Computed values

1. phenanthrene (C14H10): HSE06+D3 V/N 9.7 Å3/atom [lab value: volume 10.09 Å³/atom (diffraction)]
2. Ti3HfC4 (Cmmm), -3% biaxial strain in the (001) plane: TM V/N 10.2 Å3/atom